Computed values

rhombohedral Pt5Pd3 intermetallic [R-3m] by PBEsol -> length of lattice vector a 5.505 Å, unit-cell edge length c 13.53 Å, ρ_calc 18.17 g/cc, average nearest-neighbor distance ⟨dNN⟩ 2.752 Å
tetragonal lanthanum indium oxide (La2InO2) [I4/mmm] by r2SCAN -> length of lattice vector a 4.044 Å, unit-cell edge length c 14.99 Å, ρ_calc 5.754 g/cc, average nearest-neighbor distance ⟨dNN⟩ 2.654 Å, shortest In–X distance (X in the first shell) 3.811 Å, maximum first-shell In–neighbour separation r_max 4.258 Å
NaClF [I4/mmm], -0.8% biaxial strain in the (110) plane by HSE06 -> length of lattice vector a 3.368 Å, unit-cell edge length c 18.68 Å, ρ_calc 2.427 g/cc, average nearest-neighbor distance ⟨dNN⟩ 2.185 Å, shortest Na–X distance (X in the first shell) 2.283 Å, maximum first-shell Na–neighbour separation r_max 2.400 Å
trigonal Mo2Ru3 intermetallic [P3m1], ε_[0001] = +0.75%, uniaxial by r2SCAN -> length of lattice vector a 2.740 Å, unit-cell edge length c 22.25 Å, ρ_calc 11.36 g/cc, average nearest-neighbor distance ⟨dNN⟩ 2.692 Å, shortest Mo–X distance (X in the first shell) 2.686 Å, maximum first-shell Mo–neighbour separation r_max 2.961 Å
monoclinic AgSbS16F6 [C2/c], at a pressure of 1.5 GPa by r2SCAN+D3(BJ) -> length of lattice vector a 16.66 Å, cell length b 7.651 Å, unit-cell edge length c 15.20 Å, ρ_calc 3.009 g/cc, average nearest-neighbor distance ⟨dNN⟩ 2.027 Å, shortest Sb–X distance (X in the first shell) 1.889 Å; vs experiment: AgSbS16F6 (C2/c): a = 17.535, b = 7.846, c = 15.675 Å (single crystal, single-crystal X-ray diffraction, on the paper's own axes)
Ti4GaC3 MAX phase, (0001) in-plane biaxial strain of -1% by r2SCAN -> length of lattice vector a 3.053 Å, unit-cell edge length c 23.31 Å, ρ_calc 5.248 g/cc, average nearest-neighbor distance ⟨dNN⟩ 2.185 Å, shortest Ga–X distance (X in the first shell) 2.818 Å, maximum first-shell Ga–neighbour separation r_max 3.053 Å; vs experiment: unstrained Ti4GaC3 (P63/mmc): a = 3.069, c = 23.44 Å (single crystal, single-crystal X-ray diffraction)
orthorhombic Ta3W3Ti2 intermetallic [Immm], at a pressure of 12 GPa by r2SCAN -> length of lattice vector a 3.181 Å, cell length b 4.461 Å, unit-cell edge length c 18.02 Å, ρ_calc 15.45 g/cc, average nearest-neighbor distance ⟨dNN⟩ 2.691 Å, shortest Ti–X distance (X in the first shell) 2.643 Å
monoclinic copper mercury indium sulfide (CuHg2InS4) [Cm] by r2SCAN -> length of lattice vector a 15.09 Å, cell length b 4.039 Å, unit-cell edge length c 6.959 Å, ρ_calc 6.235 g/cc, average nearest-neighbor distance ⟨dNN⟩ 2.407 Å, angle β between the conventional lattice vectors a and c 117.3 deg
C12H20CoN2O12 [C2/m], at 2 GPa by rVV10 -> length of lattice vector a 11.40 Å, cell length b 9.552 Å, unit-cell edge length c 7.320 Å, ρ_calc 1.847 g/cc, average nearest-neighbor distance ⟨dNN⟩ 1.127 Å, shortest C–X distance (X in the first shell) 1.085 Å
orthorhombic ordered Ti0.75Hf0.25C [Cmmm], (001) in-plane biaxial strain of -3% by r2SCAN -> length of lattice vector a 6.057 Å, cell length b 8.565 Å, unit-cell edge length c 3.179 Å, ρ_calc 7.455 g/cc, average nearest-neighbor distance ⟨dNN⟩ 2.131 Å, shortest C–X distance (X in the first shell) 2.097 Å
orthorhombic Sr3Zn6Ga3PbGe2 [Fmm2] by r2SCAN -> length of lattice vector a 6.179 Å, cell length b 18.59 Å, unit-cell edge length c 11.00 Å, ρ_calc 6.393 g/cc, average nearest-neighbor distance ⟨dNN⟩ 2.722 Å
WIr [Cmmm] by r2SCAN -> length of lattice vector a 6.518 Å, cell length b 6.649 Å, unit-cell edge length c 2.779 Å, ρ_calc 20.74 g/cc, average nearest-neighbor distance ⟨dNN⟩ 2.665 Å, shortest Ir–X distance (X in the first shell) 2.668 Å
monoclinic scandium dioxide [C2/m], (001) in-plane biaxial strain of -2.4% by HSE06 -> length of lattice vector a 6.395 Å, cell length b 3.283 Å, unit-cell edge length c 5.878 Å, ρ_calc 4.163 g/cc, average nearest-neighbor distance ⟨dNN⟩ 1.851 Å, shortest O–X distance (X in the first shell) 1.416 Å
monoclinic Cs2SiS3 [C2/m], ε_[100] = +2%, uniaxial by HSE06 -> length of lattice vector a 14.22 Å, cell length b 7.205 Å, unit-cell edge length c 10.18 Å, ρ_calc 3.105 g/cc, average nearest-neighbor distance ⟨dNN⟩ 2.576 Å, shortest S–X distance (X in the first shell) 2.073 Å
tetragonal ordered Sc2Te0.25S0.75 [I4mm] by r2SCAN -> length of lattice vector a 5.357 Å, unit-cell edge length c 18.30 Å, ρ_calc 3.690 g/cc, average nearest-neighbor distance ⟨dNN⟩ 2.664 Å
orthorhombic Mg2PN3 [Cmc21], (100) in-plane biaxial strain of +2.4% by HSE06 -> length of lattice vector a 9.560 Å, cell length b 5.777 Å, unit-cell edge length c 4.805 Å, ρ_calc 3.044 g/cc, average nearest-neighbor distance ⟨dNN⟩ 1.779 Å, shortest N–X distance (X in the first shell) 1.615 Å; vs experiment: Mg2PN3 (Cmc21): a = 9.705 Å (powder X-ray diffraction, on the paper's own axes)